DFT results

With PET-MAD-S 1.6 (machine-learned potential), we obtain for trigonal Nb4CN3 (P3m1) an elastic tensor component C44 of 39.04 GPa and a Poisson's ratio (Hill) of 0.451.

With PBEsol+SOC, we obtain for KMgBi (P4/nmm) an elastic tensor component C44 of 9.84 GPa, a Poisson's ratio (Hill) of 0.242, a longitudinal wave velocity of the polycrystalline aggregate of 2.863 km s⁻¹, a transverse acoustic velocity vT in polycrystalline form of 1.671 km s⁻¹ and a Debye temperature from elastic constants of 171.7 K. In the lab, KMgBi (P4/nmm) shows a Debye temperature of 212 K (single crystal, calorimetric, T^3 term of heat capacity).

With SevenNet-l3i5 (machine-learned potential), we obtain for hexagonal BaAlGaO3F2 (P-62c) an elastic tensor component C44 of 55.64 GPa, a Poisson's ratio (Hill) of 0.299, a longitudinal wave velocity of the polycrystalline aggregate of 5.388 km s⁻¹, a transverse acoustic velocity vT in polycrystalline form of 2.886 km s⁻¹ and a Debye temperature from elastic constants of 401.7 K.

Calculations on tetragonal Sn4SeTe3 (P4/mmm) with DFT-PBE yield an elastic tensor component C44 of 16.94 GPa, a Poisson's ratio (Hill) of 0.230, a longitudinal wave velocity of the polycrystalline aggregate of 3.631 km s⁻¹, a transverse acoustic velocity vT in polycrystalline form of 2.151 km s⁻¹ and a Debye temperature from elastic constants of 223.4 K.

Calculations on rhombohedral Mg6Sb3As (R-3m) with MACE-MPA-0 (machine-learned potential) yield an elastic tensor component C44 of 15.12 GPa, a Poisson's ratio (Hill) of 0.312, a longitudinal wave velocity of the polycrystalline aggregate of 4.318 km s⁻¹, a transverse acoustic velocity vT in polycrystalline form of 2.257 km s⁻¹ and a Debye temperature from elastic constants of 246.5 K.

With PET-OMat-S (machine-learned potential), we obtain for Nb2MoO6 (P42/mnm) (remark: doubtful: it relaxed to a cell whose proportions differ from the given one's by over 8%) an elastic tensor component C44 of 61.14 GPa, a Poisson's ratio (Hill) of 0.342, a longitudinal wave velocity of the polycrystalline aggregate of 7.043 km s⁻¹, a transverse acoustic velocity vT in polycrystalline form of 3.448 km s⁻¹ and a Debye temperature from elastic constants of 497.1 K.

Calculations on hexagonal MgCu2ZrO4 (P-6m2) with PET-OMat-S (machine-learned potential) yield an elastic tensor component C44 of 16.63 GPa.

With PET-OMat-S (machine-learned potential), we obtain for Fe2Ru2Ni (I4mm) an elastic tensor component C44 of 73.96 GPa.